Computed values

Q: What does Buckingham (force field) give for TiO2(B) [C2/m] (-2% biaxial strain in the (001) plane)?
A: The energy relative to the unstrained cell is 12.15 meV/atom and the mean in-plane stress, positive in tension is -8.464 GPa.

Q: What does PET-OMAD-S (machine-learned potential) give for hexagonal TaNb$_{2}$C$_{3}$ [P$\bar{6}$m2, No. 187]?
A: The lowest optical phonon at the zone centre (negative if imaginary) is 108.5 cm⁻¹.

Q: What does PBE give for AgCuAu [I4mm] (on the lattice of AgCuIn)?
A: The density of states within about 0.2 eV of the Fermi level is 0.300 states/eV per atom and the mean Fermi velocity is 10.77 10⁵ m/s.

Task: estimate the PBEsol result for Fe2Pt3Ni3 [P4mm] (+2% biaxial strain in the (001) plane).
Answer: lattice constant a 3.820 Å, lattice constant c 6.982 Å, density 14.22 g/cm³, mean distance to the nearest neighbour 2.515 Å, shortest distance from Ni to its first shell of neighbours 2.450 Å and longest distance from Ni to its first shell of neighbours 2.701 Å

Task: estimate the PBE result for monoclinic Co$_{3}$NiSi$_{8}$ [C2/m, No. 12] (-3.6% uniaxial strain along [001]).
Answer: lattice constant a 12.78 Å, lattice constant b 3.857 Å, lattice constant c 6.348 Å, density 4.968 g/cm³, mean distance to the nearest neighbour 2.300 Å and shortest distance from Ni to its first shell of neighbours 2.332 Å

Task: estimate the PBEsol result for Co3NiSi4 [R3].
Answer: density of states within about 0.2 eV of the Fermi level 0.403 states/eV per atom

Task: estimate the PET-MAD-S 1.6+D3(BJ) (machine-learned potential) result for M'-type YTaO$_{4}$ (+0.5% biaxial strain in the (100) plane).
Answer: volume 12.2 Å³/atom
Measurements on unstrained YTaO4 (P2/c) find a volume of 12.22 Å³/atom (diffraction).

Q: What does PBE give for orthorhombic YNiC$_{2}$ [Amm2, No. 38] (on the lattice of LaNiC2)?
A: The computed band gap is 0.00 eV.